Simulation summary

ordered Ba0.5Ca0.5ZrO3 in Imm2
functional: HSE
calculated lowest direct bandgap: 5.31 eV

cubic LaAlO3
functional: r2SCANh
calculated lowest direct bandgap: 4.92 eV
calculated E_g^SOC: 4.78 eV
calculated density: 6.58 g/cm3
energy relative to competing phases: -71 meV per atom
measured: LaAlO3 (perovskite): band gap = 5.6 eV (d-state bandgap); LaAlO3 (perovskite, R-3c): band gap = 5.6 eV, density = 6.532 g/cm³ (from unit-cell volume)

pyrite-type ZnSe2 in Pa-3
functional: HSE
calculated lowest direct bandgap: 1.93 eV
calculated E_g^SOC: 1.65 eV

lithium vanadium fluoride (LiVF3) in R3c
functional: HSE
calculated lowest direct bandgap: 3.77 eV

Na4GaAl2Si3O12I in Cc
functional: HSE
calculated lowest direct bandgap: 5.31 eV

double perovskite NaLaMgWO6 in C2/m
functional: HSE
calculated lowest direct bandgap: 4.70 eV

SbAs3Se6 in P21/m
functional: HSE
calculated lowest direct bandgap: 1.08 eV
calculated E_g^SOC: 0.92 eV

cubic perovskite SrTiO3
functional: HSE
calculated lowest direct bandgap: 3.73 eV
calculated E_g^SOC: 3.34 eV
measured: smallest direct gap = 3.75 eV (cubic perovskite, Γ-Γ), band gap = 3.3 eV (perovskite)

Sr6ScGa(BO3)6 in R-3
functional: HSE
calculated lowest direct bandgap: 6.77 eV
calculated density: 4.31 g/cm3
energy relative to competing phases: 2 meV per atom

Ta3O6N in Cm
functional: HSE
calculated lowest direct bandgap: 3.75 eV

strontium zinc nitride (SrZn2N2) in P-3m1
functional: HSE
calculated lowest direct bandgap: 1.66 eV
measured: band gap = 1.6 eV (powder)

cadmium beryllium selenide (Cd3BeSe4) in P-43m
functional: HSE
calculated lowest direct bandgap: 2.07 eV

calcium niobium oxide (Ca2Nb2O7) in P-1
functional: HSE
calculated lowest direct bandgap: 5.77 eV

CdGeO3 ilmenite in R-3
functional: HSE
calculated lowest direct bandgap: 3.54 eV
calculated E_g^SOC: 3.37 eV
calculated density: 6.85 g/cm3
energy relative to competing phases: 24 meV per atom
measured: CdGeO3 (diopside type, C2/c): density = 5.7 g/cm³ (direct density measurement)

Cu2ZnSiTe3S in Cm
functional: r2SCANh
calculated lowest direct bandgap: 1.30 eV
calculated E_g^SOC: 1.07 eV
calculated density: 5.46 g/cm3
energy relative to competing phases: 36 meV per atom

MgIn2O4 in Imma
functional: HSE
calculated lowest direct bandgap: 3.01 eV
calculated E_g^SOC: 3.01 eV